Computed values

| Compound | Symmetry | Theory | Atomic volume [Å³/atom] | lab value |
|---|---|---|---|---|
| Ta4AsP3 | Cm | PET-OMat-S (machine-learned potential) | 16 | - |
| CaN2 | I4/mmm | PBE+D3 | 13 | - |
| TiPdPt$_2$Si$_3$Ge | #6 | PET-OMAD-S (machine-learned potential) | 15 | - |
| Sn$_3$S$_2$Se$_4$ | #12 | PBE+D3(BJ) | 24 | - |
| ordered Sn$_{0.375}$Si$_{0.125}$Ge$_{0.5}$ | #156 | PET-OMat-S (machine-learned potential) | 28 | - |
| Ti3Nb2Ru5 | P2/m | r2SCAN | 15 | - |
| α-diarsenic tritelluride | - | PBE | 30 | volume 28.47 Å³/atom (diffraction) |
| ordered HgSe$_{0.5}$S$_{0.5}$ | #115 | PBEsol | 27 | - |
| CaMg | Cmmm | PBE | 31 | - |
| rock-salt CsF | Fm-3m | PBEsol | 26 | volume 27.11 Å³/atom (diffraction) |
| tantalum monoarsenide (TaAs) | #109 | PET-OMAD-S (machine-learned potential) | 17 | - |
| ordered FeSe0.125S0.125Te0.75 | Amm2 | PET-OMat-S (machine-learned potential) | 22 | - |
| TiRuV$_2$O$_6$ | #146 | PET-OMat-S (machine-learned potential) | 11 | - |
| CoMg4O5 | Immm | MACE-MPA-0 (machine-learned potential) | 10 | - |
| Ca$_2$Mg$_2$OF$_6$ | #59 | PBEsol | 12 | - |
| MgZnSnSiO$_6$ | #146 | PBE | 11 | - |
| NiNbO4 | P2/c | r2SCAN | 10 | - |
| disodium triselenide (Na$_2$Se$_3$) | #36 | LDA | 23 | - |
| niobium(III) nitride (NbN) | #109 | rSCAN | 11 | NbN (Fm-3m): volume 10.47 Å³/atom (diffraction) |
| BaCaRe$_2$H$_{18}$ | #164 | PET-OMAD-S (machine-learned potential) | 9 | - |
| zinc-blende cadmium(II) selenide | #216 | PBE | 30 | CdSe (P63mc): volume 28.05 Å³/atom (diffraction) |
| GaBAl$_2$As$_2$Sb$_2$ | #8 | PET-MAD-S 1.6+D3(BJ) (machine-learned potential) | 23 | - |
| Cd$_8$Zn$_3$HgS$_2$Se$_{10}$ | #1 | PET-OMat-S+D3(BJ) (machine-learned potential) | 27 | - |
| tetragonal AISe | - | PET-OMAD-S+D3(BJ) (machine-learned potential) | 26 | volume 27.00 Å³/atom (diffraction) |